First-principles data

With r2SCAN meta-GGA, we obtain for SrLaZnRuO6 [P21, monoclinic] a calculated bandgap energy of 1.35 eV.
With HSE06 hybrid DFT, we obtain for Sn5Se7 [C2/m, monoclinic] a calculated bandgap energy of 0.00 eV.
When BaZnGeSe4 (Ama2) is measured, the band gap is 2.46 eV (powder). Calculations on BaZnGeSe4 [Ama2, orthorhombic] with HSE06 hybrid DFT yield a calculated bandgap energy of 2.49 eV.
In experiments on ScVO4 (I41/amd), the optical gap is 3.49 eV (77 K, lowest band of the luminescence excitation spectrum). With DD-r²SCANH, we obtain for zircon-type scandium vanadate [I41/amd, tetragonal] a calculated bandgap energy of 4.89 eV.